We ran PBEsol on SiGe (Fm-3m, cubic) (in the unit cell of SiSn) (remark: doubtful) and found that its mean Fermi velocity is 13.35 10⁵ m/s.

When L21 Ru2FeSi (in the unit cell of Ru2GeSi) is calculated with LDA, the mean Fermi velocity is 2.820 10⁵ m/s, the spin polarisation near the Fermi level is 20.51 % and the largest spin moment on one atom is 2.671 μB. In experiments on unstrained Ru2FeSi (Heusler, L21/B2, Fm-3m), the ordered moment is 3.7 μB (for Fe, 4.2 K).

We ran PBEsol+SOC on S (Pm-3m) (remark: doubtful) and found that its mean Fermi velocity is 14.99 10⁵ m/s.

When LiMgPtSn (F-43m) is calculated with PBEsol (remark: doubtful), the mean Fermi velocity is 9.787 10⁵ m/s.

When TaNbIr2 (P4/mmm, tetragonal) is calculated with optB88-vdW (remark: doubtful), the mean Fermi velocity is 5.154 10⁵ m/s.

We ran PBEsol on BaY2Zr (P-6m2, hexagonal) (uniaxial strain ε = -1% along [1-100]) (remark: doubtful) and found that its mean Fermi velocity is 2.407 10⁵ m/s.

We ran WC on Co3Cu (Cmmm, orthorhombic) (remark: doubtful) and found that its mean Fermi velocity is 2.759 10⁵ m/s.

When BiSi3 (Im-3m, cubic) ((001) plane strained biaxially by +2%, remaining dimensions unchanged) is calculated with LDA (VWN) (remark: doubtful), the mean Fermi velocity is 8.780 10⁵ m/s.

When L12 LaPb3 (Pm-3m, cubic) (biaxial ε∥ = -2%, (001) plane) is calculated with r2SCAN (remark: doubtful), the mean Fermi velocity is 5.663 10⁵ m/s and the energy relative to the unstrained cell is 3.137 meV/atom.

When TaN (P63mc, hexagonal) is calculated with rSCAN (remark: doubtful), the mean Fermi velocity is 2.876 10⁵ m/s.

We ran RPBE on PdAgCuBi (P3m1, trigonal) (remark: doubtful) and found that its mean Fermi velocity is 7.783 10⁵ m/s.

When simple cubic Sb (at p = 1 GPa) is calculated with r2SCAN, the mean Fermi velocity is 16.73 10⁵ m/s, the shear modulus (Hill average) is 28.18 GPa, the Young's modulus (Hill average) is 74.39 GPa, the elastic constant C11 is 163.5 GPa, the elastic constant C12 is 21.45 GPa and the elastic constant C44 is 13.44 GPa. In experiments on Sb (R-3m) at ambient pressure, the shear modulus is 19 GPa and the Young's modulus is 78 GPa (293 K).

When B2 CdAu (Pm-3m, cubic) is calculated with SCAN (remark: doubtful), the mean Fermi velocity is 15.65 10⁵ m/s.

When AuBSe2 (P3m1) (-3% biaxial strain in the (0001) plane) is calculated with rSCAN (remark: doubtful), the mean Fermi velocity is 9.529 10⁵ m/s.

We ran PBEsol on BaGe (Cmcm, orthorhombic) (remark: doubtful) and found that its mean Fermi velocity is 3.055 10⁵ m/s.

We ran LDA on AsTe (P63/mmc, hexagonal) (hexagonal wurtzite as starting point) and found that its mean Fermi velocity is 5.564 10⁵ m/s.

We ran PBE+D2 on hexagonal close-packed Sn (remark: doubtful) and found that its mean Fermi velocity is 11.51 10⁵ m/s.

We ran AM05 on WO2Cl (P4/mmm, tetragonal) (biaxial ε∥ = +1.6%, (001) plane) and found that its mean Fermi velocity is 6.550 10⁵ m/s.

We ran PBE on TiNbN2 (P4/mmm, tetragonal) (in the unit cell of ZrNbN2) (remark: doubtful) and found that its mean Fermi velocity is 6.693 10⁵ m/s.

We ran PBEsol on MoAg (Pm-3m, cubic) (remark: doubtful) and found that its mean Fermi velocity is 4.071 10⁵ m/s.

When EuSnN2 (P3m1) is calculated with r²SCAN+rVV10, the mean Fermi velocity is 1.462 10⁵ m/s and the largest spin moment on one atom is 6.276 μB.

When Ni2NCl (P-4m2, tetragonal) is calculated with revTPSS, the mean Fermi velocity is 1.456 10⁵ m/s.

When TiMoN2 (P-3m1, trigonal) (in the unit cell of HfMoN2) is calculated with r²SCAN+rVV10, the mean Fermi velocity is 3.623 10⁵ m/s.

We ran PBE on α-Ta2C (remark: doubtful) and found that its mean Fermi velocity is 4.187 10⁵ m/s.

We ran PBE on Pb3Sn (P-4m2) (remark: doubtful) and found that its mean Fermi velocity is 6.689 10⁵ m/s.

When ThAu (Cmcm, orthorhombic) (biaxial ε∥ = +3%, (001) plane) is calculated with r²SCAN+D4 (remark: doubtful), the mean Fermi velocity is 3.513 10⁵ m/s.

When face-centered cubic Ag is calculated with optB86b-vdW, the mean Fermi velocity is 14.10 10⁵ m/s, the shear modulus (Hill average) is 32.57 GPa, the Young's modulus (Hill average) is 88.79 GPa, the elastic constant C11 is 131.1 GPa, the elastic constant C12 is 96.71 GPa and the elastic constant C44 is 49.90 GPa. Experiment gives Ag (Fm-3m) a shear modulus of 29 GPa (fcc), a Young's modulus of 82.7 GPa (fcc), a C11 of 124 GPa (single crystal, 300 K), a C12 of 93.4 GPa (A1, single crystal, 298 K, adiabatic) and a C44 of 46.1 GPa (fcc, 298 K).

When Mn2OS (P-6m2) (at 10 GPa) is calculated with AM05 (remark: doubtful), the mean Fermi velocity is 2.782 10⁵ m/s.

We ran PBEsol on TiCrN (P3m1, trigonal) and found that its mean Fermi velocity is 3.496 10⁵ m/s, its shear modulus (Hill average) is 134.3 GPa, its Young's modulus (Hill average) is 337.2 GPa, its elastic constant C11 is 471.1 GPa, its elastic constant C12 is 97.08 GPa and its elastic constant C13 is 119.8 GPa.

We ran PBEsol on NiAl3 (R-3m, rhombohedral) (biaxial ε∥ = +0.75%, (0001) plane) (remark: doubtful) and found that its mean Fermi velocity is 6.530 10⁵ m/s.

When TaNbC2 (P4/mmm) (on the lattice of TaNbN2) is calculated with LDA, the mean Fermi velocity is 9.038 10⁵ m/s.

When Ag2CuAl (P3m1) (+1.6% uniaxial strain along [11-20]) is calculated with PBEsol (remark: doubtful), the mean Fermi velocity is 9.123 10⁵ m/s.